{"compound": "V4Pd5Pt3", "space_group": "C2", "method": "PET-OMat-S (machine-learned potential)", "volume [Å³ per atom]": 14.5}
{"compound": "Br3C2N", "space_group": "P2_1/c", "system": "at p = 1.5 GPa", "method": "r2SCAN+D3(BJ)", "volume [Å³ per atom]": 22.9}
{"compound": "CuIr2Zr2", "space_group": "C2/c", "method": "DFT-PBEsol", "volume [Å³ per atom]": 16.7}
{"compound": "gamma-TeO2", "space_group": "P212121", "method": "DFT-PBEsol", "volume [Å³ per atom]": 15.1, "expt.": "volume 15.23 Å³/atom (diffraction)"}
{"compound": "CuF6KNaRb", "space_group": "F-43m", "method": "SevenNet-0 (machine-learned potential)", "volume [Å³ per atom]": 15.2}
{"compound": "AgCu3", "space_group": "C2/m", "method": "DFT-PBEsol", "volume [Å³ per atom]": 12.9}
{"compound": "Zn2SSe", "space_group": "Cm", "method": "MACE-MPA-0 (machine-learned potential)", "volume [Å³ per atom]": 22.0}
{"compound": "Fe2In3Y4", "space_group": "P2/m", "method": "MACE-MPA-0 (machine-learned potential)", "volume [Å³ per atom]": 23.8}
{"compound": "Al7CoTa2Ti2", "space_group": "Imm2", "system": "biaxially strained by -1% in the (001) plane", "method": "DFT-PBEsol", "volume [Å³ per atom]": 14.9}
{"compound": "cubic Laves phase Au2Pb", "method": "DFT-PBEsol", "volume [Å³ per atom]": 20.9, "expt.": "volume 20.75 Å³/atom (diffraction)"}
{"compound": "CdMg2S2Te", "space_group": "Cmc2_1", "system": "biaxially strained by +3% in the (001) plane", "method": "DFT-r2SCAN", "volume [Å³ per atom]": 27.3}
{"compound": "TeAsCl", "space_group": "P3m1", "method": "rev-vdW-DF2", "volume [Å³ per atom]": 26.8}
{"compound": "AlBCu4Ga2S8", "space_group": "C2", "system": "biaxially strained by -1.5% in the (001) plane", "method": "DFT-r2SCAN", "volume [Å³ per atom]": 17.0}
{"compound": "LiLa2NbO6", "space_group": "P21/c", "system": "-1.2% biaxial strain in the (001) plane", "method": "SevenNet-0 (machine-learned potential)", "volume [Å³ per atom]": 13.2}
{"compound": "Mo3O8Ta", "space_group": "R-3", "method": "DFT-PBEsol", "volume [Å³ per atom]": 10.4}
{"compound": "Cu2GaInSe4", "space_group": "I-4", "method": "DFT-HSE06", "volume [Å³ per atom]": 25.8}
{"compound": "Mg3Se2Sn3Te4", "space_group": "C2/m", "method": "MACE-MPA-0 (machine-learned potential)", "volume [Å³ per atom]": 28.3}
{"compound": "Zn2SiO4-V", "space_group": "Imma", "system": "+3% biaxial strain in the (001) plane", "method": "PET-OMAD-S (machine-learned potential)", "volume [Å³ per atom]": 10.1, "expt.": "unstrained Zn2SiO4 (Imma): volume 9.90 Å³/atom (diffraction)"}
{"compound": "AuGaGeSe4", "space_group": "I-4", "method": "DFT-r2SCAN", "volume [Å³ per atom]": 25.0}
{"compound": "BaTa2S6", "space_group": "C2/m", "system": "-1% biaxial strain in the (100) plane", "method": "PET-OMat-S (machine-learned potential)", "volume [Å³ per atom]": 27.3}
{"compound": "delafossite CuO2Y", "space_group": "R-3m", "system": "biaxially strained by +3% in the (0001) plane", "method": "DFT-r2SCAN", "volume [Å³ per atom]": 16.0}
{"compound": "tetragonal AgInSe2", "system": "ε_[001] = +2.4%, uniaxial", "method": "SevenNet-l3i5 (machine-learned potential)", "volume [Å³ per atom]": 29.2, "expt.": "unstrained AgInSe2 (I-42d): volume 27.00 Å³/atom (diffraction)"}
{"compound": "ScAuHg", "space_group": "P4/mmm", "method": "DFT-r2SCAN", "volume [Å³ per atom]": 19.8}
{"compound": "Cu3IrIn8", "space_group": "Pm-3m", "system": "at 3 GPa", "method": "r2SCAN+SOC", "volume [Å³ per atom]": 20.2}
{"compound": "BaCa2Pb", "space_group": "Cmcm", "method": "MACE-MPA-0 (machine-learned potential)", "remark": "doubtful: it relaxed to a cell whose proportions differ from the given one's by over 8%", "volume [Å³ per atom]": 40.9}
{"compound": "PbCdSnS3", "space_group": "P3m1", "method": "DFT-PBEsol", "volume [Å³ per atom]": 23.0}
{"compound": "Cu5Sn", "space_group": "R32", "method": "DFT-r2SCAN", "volume [Å³ per atom]": 13.2}
{"compound": "BrCl3Cs2Sn", "space_group": "I4mm", "method": "DFT-r2SCAN", "volume [Å³ per atom]": 39.1}
{"compound": "Cd2MgSSe2", "space_group": "Imm2", "method": "DFT-r2SCAN", "volume [Å³ per atom]": 26.7}
{"compound": "O8Sn3Ti", "space_group": "Immm", "system": "biaxially strained by -1% in the (001) plane", "method": "MACE-MPA-0 (machine-learned potential)", "volume [Å³ per atom]": 11.9}
{"compound": "As5Ga3In3P", "space_group": "R3", "system": "ε_[0001] = +1%, uniaxial", "method": "MACE-MPA-0 (machine-learned potential)", "volume [Å³ per atom]": 26.5}
{"compound": "Nb6MnMg", "space_group": "Pm-3", "system": "-0.8% uniaxial strain along [111]", "method": "DFT-HSE06", "volume [Å³ per atom]": 16.9}